delafossite PdCoO₂, +0.75% [11̄00] uniaxial strain by MACE-MPA-0 (machine-learned potential) (remark: without LO-TO splitting) => highest-frequency Γ mode without LO–TO splitting 522 cm^-1 [observed: unstrained PdCoO2 (delafossite, R-3m): highest zone-centre phonon = 730 cm⁻¹ (single crystal)]
AlTe (space group Fmm2, #42) by HSE06+D3(BJ) => computed smallest direct gap 2.513 eV
RuCu7 (space group Fm-3m) by WC => density of states N(E) averaged over approximately EF ± 0.2 eV 0.697 states/eV per atom
NiSbAs (space group Pmn2₁, #31) by PBEsol => V/N 18.2 Å³/atom